Computed values

| compound | space group | case | method | result | expt. |
|---|---|---|---|---|---|
| rock salt ScBi | - | - | HSE06 hybrid DFT | DOS near EF (about ±0.4 eV) 0.133 states/eV per atom | - |
| MnN | I4/mmm, no. 139 | - | r²SCAN+SOC | DOS near EF (about ±0.4 eV) 0.298 states/eV per atom; largest atomic spin magnetic moment 3.419 μ_B; largest magnitude of the atomic orbital moment μL 0.004 μ_B | MnN (theta-MnN, tetragonally distorted NaCl type, I4/mmm): ordered moment 3.3 μB (for Mn, 300 K, neutron powder diffraction) |
| Y₅ScNi₂Zn₄ | C2/m, no. 12 | +3% biaxial strain in the (001) plane | r2SCAN meta-GGA | DOS near EF (about ±0.4 eV) 0.656 states/eV per atom; elastic strain energy 14.85 meV per atom; half-trace of the in-plane stress tensor (compression negative) 3.697 GPa | - |
| SrPtPb | P2₁3, no. 198 | - | r2SCAN meta-GGA | DOS near EF (about ±0.4 eV) 0.475 states/eV per atom | - |
| Ba3MoN3 | Cmcm | - | r2SCAN meta-GGA | DOS near EF (about ±0.4 eV) 0.390 states/eV per atom | - |
| VZnHgGa | I4/mmm | - | vdW-DF-cx | DOS near EF (about ±0.4 eV) 0.591 states/eV per atom | - |
| Hf₃TiSe₅Te₃ | P3m1, no. 156 | +2.4% uniaxial strain along [1-100], other dimensions held | DFT-LDA | DOS near EF (about ±0.4 eV) 0.308 states/eV per atom | - |
| Ti₃Au₃Zn₃Al₂Ga | P-1, no. 2 | P-1 order with 67% unlike pairs | HSE06 hybrid DFT | DOS near EF (about ±0.4 eV) 0.443 states/eV per atom | - |